Relaxed structures from a DFT study of Br on O's site in LaAlO3 (R-3c)

They can include metastable forms and reference structures, such as a clean host or a free molecule. Learned potentials proposed many of the starting structures, and made any amorphous part.

A periodic cell (Al16BrLa16O47, net moment 1 μB), relaxed in DD-RSH-CAM with forces of up to 0.10 eV/Å left:
80
Lattice="-5.3688 3.0997 8.7405 -5.3688 -3.0997 -8.7405 0 -6.1993 8.7405" pbc="T T T"
La -5.697 -3.1 -5.457
O -5.116 -4.52 -3.459
O -6.707 -2.336 -3.318
O -3.991 -1.988 -3.048
Al -5.337 -3.086 -2.207
O -6.696 -4.098 -1.289
La -5.375 -6.216 -1.069
O -4.016 -3.878 -1.083
La -8.045 -1.577 -1.135
La -2.666 -1.52 -1.052
O -5.548 -1.656 -0.989
Al -2.679 -4.64 0.026
Al -10.7 -0.027 0.022
Al -5.386 -0.042 0.001
O -7.816 -3.17 0.87
O -9.349 -0.979 0.942
O -6.668 -5.531 1.024
O -2.573 -3.055 1.024
O -5.131 -7.774 1.127
La -5.33 -3.14 1.068
O -4.021 -0.799 1.069
O -3.99 -5.327 1.191
O -6.695 -0.713 1.17
O -1.354 -0.665 1.187
Al -8.024 -1.841 1.964
Al -5.335 -6.214 2.216
Al -2.719 -1.577 2.167
O -9.391 -2.638 3.024
O -6.759 -7.094 3.178
O -6.741 -2.42 3.209
O -4.053 -2.439 3.166
La -8.044 -4.694 3.263
O -5.526 -4.702 3.337
La -2.678 -4.601 3.289
O -1.365 -2.293 3.299
O -2.832 -0.053 3.347
La -5.297 0.011 3.259
O -4.022 -6.786 3.445
Br -8.292 -0.07 3.372
Al -10.709 -3.084 4.346
Al -5.397 -3.101 4.333
Al -2.658 -7.44 4.565
O -5.323 -1.46 5.334
O -7.941 -6.15 5.396
O -2.447 -5.963 5.45
O -9.359 -3.874 5.442
O -4.024 -3.846 5.442
La -5.385 -6.155 5.48
La -2.732 -1.57 5.479
O -6.701 0.893 5.49
O -6.691 -3.771 5.577
O -1.301 -3.632 5.62
O -4.022 0.9 5.552
La -8.032 -1.702 5.663
Al -5.395 0.032 6.538
Al -8.05 -4.682 6.554
Al -2.667 -4.591 6.59
O -4.044 -5.553 7.558
O -9.394 -5.535 7.562
O -6.717 -0.9 7.567
O -4.046 -0.785 7.632
O -6.729 -5.422 7.676
O -1.329 -5.344 7.745
O -8.156 -3.155 7.72
O -2.862 -3.172 7.743
La -5.35 -3.109 7.661
O -5.523 1.504 7.714
Al -2.665 -1.606 8.695
La -7.996 -4.578 9.73
O -5.271 -4.611 9.778
La -2.725 -4.643 9.814
O -6.696 -2.339 9.804
La -5.384 -0.037 9.789
O -4.013 -2.217 9.942
Al -5.389 -3.088 10.959
O -6.746 -3.939 11.95
O -4.06 -3.866 12.058
O -5.542 -1.617 12.142
Al -2.722 -4.626 13.127
La -5.333 -3.065 14.228
